Task: estimate the GGA-PBEsol result for BaPbTiSnO$_6$ (F$\bar{4}$3m, #216) (+2.4% uniaxial strain parallel to [001]).
Answer: computed band gap 2.56 eV

Measurements on unstrained Te (hexagonal, P3121) find a band gap of 0.33 eV.
Task: estimate the PBE+D3(BJ) result for trigonal tellurium (+1.5% uniaxial strain parallel to [11$\bar{2}$0]) (remark: doubtful: the gap is so narrow that the bands may be crossed or inverted).
Answer: computed band gap 0.06 eV

Task: estimate the HSE06@PBE result for GeSiC$_2$ (P$\bar{4}$m2, #115) (under biaxial strain of -1.5% in the (001) plane).
Answer: computed band gap 2.23 eV

Q: What does GGA-PBEsol give for Ta$_2$SbAsS$_{10}$ (Pm, #6) (at 10 gigapascals)?
A: The computed band gap is 0.00 eV.

Task: estimate the LDA result for RuNiCu$_3$ (I4mm, #107) (under biaxial strain of -1.6% in the (110) plane).
Answer: computed band gap 0.00 eV

In experiments on unstrained GeO2 (rutile, P42/mnm), the band gap is 4.68 eV.
Q: What does GGA-PBEsol give for GeO$_2$ (germania) (C2/c, #15) (under biaxial strain of -0.8% in the (001) plane)?
A: The computed band gap is 3.39 eV.

In the lab, unstrained CuZr2 (I4/mmm) shows a band gap of 0 eV (a metal, no gap).
Task: estimate the r2SCAN+rVV10 result for CuZr$_2$ (C2/m, #12) (under biaxial strain of -2.4% in the (010) plane).
Answer: computed band gap 0.00 eV

When PbS0.5Se0.5 (alloy, Fm-3m) is measured, the band gap is 0.33 eV (300 K).
Q: What does GGA-PBEsol give for Pb$_2$SSe (P4/mmm, #123) (remark: doubtful: the gap is so narrow that the bands may be crossed or inverted)?
A: The computed band gap is 0.06 eV.

Experiment gives unstrained Si (phase not stated) a band gap of 1.12 eV (near room temperature).
Q: What does GFN1-xTB (tight binding) give for Si (C2/m) (+3.6% uniaxial strain along [100], other dimensions held)?
A: The computed band gap is 0.52 eV.

Task: estimate the AM05 result for YTi$_2$Ga$_2$Sb (P4mm, #99) (at 2 gigapascals).
Answer: computed band gap 0.00 eV

Task: estimate the r2SCAN+rVV10 result for Sr$_2$Bi$_2$Se$_5$ (P$\bar{3}$m1, #164).
Answer: computed band gap 0.89 eV

As measured, unstrained ZrSSe (alloy, P-3m1) has a band gap of 1.32 eV (optical absorption).
Q: What does GW (G0W0@PBE) give for ZrSSe (P3m1) (on the lattice of SnSSe)?
A: The computed band gap is 1.30 eV.